Computed values

(100)-oriented BiTaTe4 surface (space group #31), 5.8 Å thin film by DFT (PBE) -> valence band maximum below the vacuum level 4.73 eV
WMoS3Se (space group #160), antimony-on-selenium substitution (Sb(Se)), 1 in every 4, with -1.5% equibiaxial strain parallel to (0001) in the ordered crystal's frame by rev-vdW-DF2 (remark: doubtful: the moment doesn't fit the electron count, so bands are partly filled on this k-mesh) -> total magnetization of the cell 0.744 μB, largest local magnetic moment (spin contribution) 0.085 μB
indium monotelluride (space group #194), 2D sheet, 1-layer by PBE+D3(BJ) -> formation energy per atom -0.19 eV/atom
(001)-oriented lithium nitride hydride surface (space group #88), 12.3 Å thin film by PBE+D4 -> conduction band minimum below the vacuum level 1.27 eV
SrCaTi2O6 (space group I-42m), (100) surface, 5.4 Å film by DFT (r2SCAN) -> valence band maximum below the vacuum level 5.80 eV
LiZnP (space group F-43m), (110) surface, 6.1 Å film by PBE0@PBE -> conduction band minimum below the vacuum level 2.95 eV
chalcopyrite lithium gallium telluride by DFT (PBEsol) -> cell parameter a 6.319 Å, unit-cell edge length c 11.76 Å, calculated density 4.693 g/cm^3, ⟨d_NN⟩ 2.649 Å, mean bond length at the Ga site for 4-fold coordination 2.623 Å; vs experiment: a = 6.338, c = 11.701 Å (chalcopyrite, 300 K, powder XRD)
TiAlO3 (space group R3c), neutral Ti-on-Al antisite, 40-atom cell by DFT (PBEsol) -> DOS near E_F (about ±0.4 eV) 0.418 states/eV per atom, near-E_F spin polarization 44.77 %, total magnetization of the cell 3 μB, largest local magnetic moment (spin contribution) 0.611 μB